DFT results

At the PET-OMat-S (machine-learned potential) level, Mg2ScCu in P4mm, #99 shows a bulk modulus of 51 GPa.
At the PET-MAD-S 1.6 (machine-learned potential) level, GaAl4AsSb4 in R3m, #160 (under biaxial strain of -1.5% in the (0001) plane) shows a volume of 27.6 Å³ per atom.
At the r²SCAN level, Sc2FeCuCo4C2 in I4/mmm shows a lattice constant a of 5.336 Å, a lattice constant c of 7.751 Å, a density of 7.058 g/cm³, a mean distance to the nearest neighbour of 2.053 Å, a shortest distance from Sc to its first shell of neighbours of 2.668 Å and a longest distance from Sc to its first shell of neighbours of 2.705 Å.
According to GGA-PBEsol, BaZnTe2O7 in Ama2, #40 (under 5 GPa) has a static permittivity of 14.9.
At the SCAN level, MgZn2SSe2 in Cmc21, #36 shows a hole mass (harmonic mean over directions) of 0.458 m_e.
According to r²SCAN, HfZr3Ta4N4 in I4mm has a density of 11.86 g/cm³, a mean distance to the nearest neighbour of 2.147 Å, a lattice constant a of 4.712 Å, a lattice constant c of 15.54 Å, a mean distance from Zr to its 5 nearest neighbours of 2.328 Å and a mean distance from Hf to its 5 nearest neighbours of 2.321 Å.
At the rSCAN level, Mg2BeBN3 in P63/mmc, #194 shows a volume of 10.7 Å³ per atom.
At the Hartree-Fock+SOC level, BaYCuSe3 in Cmcm, #63 shows a calculated band gap of 7.57 eV.
At the HSE level, IrRhCdGa in F-43m, #216 shows a density of states within about 0.2 eV of the Fermi level of 0.229 states/eV per atom, a mean Fermi velocity of 9.983 10⁵ m/s, a shear modulus (Hill average) of 69.25 GPa, a Young's modulus (Hill average) of 186.2 GPa, an elastic constant C11 of 281.8 GPa and an elastic constant C12 of 158.5 GPa.
According to rev-vdW-DF2, ScZn3InO6 in R3m, #160 has a volume of 12.7 Å³ per atom.
When Ta2Co (I4/mcm) is measured, the volume is 15.49 Å³/atom (diffraction). According to r²SCAN, Ta2Co in I4/mcm has a volume of 15.3 Å³ per atom.
At the GFN1-xTB (tight binding) level, WMo2S5Te in P3m1, #156 (under biaxial strain of +1% in the (0001) plane) (remark: doubtful: it relaxed to a cell whose proportions differ from the given one's by over 8%) shows a volume of 17.6 Å³ per atom.